First-principles data

Compound & Space group & Case & measured & Method & Remark & Result \\
\hline
B1 CaSe(110) surface & - & 12.5 Å thick film & CaSe (Fm-3m): electron affinity 2.32 eV (temperature dependence of conductivity and thermionic emission) & PBE0@PBE & - & conduction band minimum below the vacuum level 1.72 eV \\
orthorhombic Cl$_4$N$_4$SnTiZr$_2$ & Fmm2, no. 42 & $\mathrm{Ta_{Zr}}$, 1 of 6 replaced & - & PBE+D3(BJ) & - & ΔE$_{sub}$ 1.37 eV \\
NaCl-type BiY(001) surface & - & 9.5 Å thick film & - & DFT (PBEsol) & doubtful: it includes the strain energy of another functional's geometry & surface energy γ 0.60 J/m² \\
D019 MoCo3 & P63/mmc & Fe substituting for Co, 1 in 18 & - & DFT (PBE) & - & a 5.102 Å; c-axis lattice parameter 4.085 Å; average bond length at the dopant site (12 nearest neighbors) 2.528 Å; relative change in volume per atom 0.046 % \\
α-Ga4GeO8 & C2/m & - & - & r2SCAN meta-GGA & - & calculated largest E$_g$ near the Fermi energy 2.956 eV; calculated energy separation between the highest filled and lowest empty states 2.956 eV \\
orthorhombic NbW$_3$(010) surface & Cmmm, no. 65 & 6.8 Å thick film & - & r2SCAN meta-GGA & - & N(E) within ~0.2 eV of E$_F$ 0.947 states/eV per atom \\
Al4B2O & Cm & - & - & MACE-MPA-0 (machine-learned potential) & - & G$_{Hill}$ 28.87 GPa; E$_{VRH}$ 77.04 GPa; frequency of the highest optical mode at Γ in the computed cell 770.1 cm^-1; enthalpy of mixing ΔH$_{mix}$ from the R$\bar{3}$m end members B$_6$O and Al$_6$O 175.6 meV/atom; Poisson's ratio from the Hill-averaged bulk and shear moduli 0.334; polycrystalline longitudinal sound velocity 7.023 km/s \\
cubic Al$_4$CoRu$_3$ & Im$\bar{3}$m, no. 229 & - & - & DFT (PBE) & - & calculated bandgap energy 0.00 eV \\
orthorhombic GeO$_8$Si$_2$Sn & Cmm2, no. 35 & neutral $\mathrm{V_{Si}}$ (site 1 of 2), supercell size: 24 atoms, reference: pure elements & - & DFT (PBEsol) & doubtful: the cell isn't fully relaxed & energy of formation 13.91 eV \\
ZrTiSiGe & P21/m & (100) surface, 9.7 Å film & - & DFT (PBE) & - & work function φ 3.95 eV \\
2H-Te$_2$W & - & 2D sheet, 2-layer-thick film & - & HSE06@PBE & - & conduction band minimum below the vacuum level 3.34 eV \\
FeSe & P63/mmc & - & - & DFT (PBEsol) & - & N(E) within ~0.4 eV of E$_F$ 1.047 states/eV per atom; spin polarisation of the electronic states near the Fermi level -30.89 %; largest on-site spin moment 1.752 Bohr magnetons \\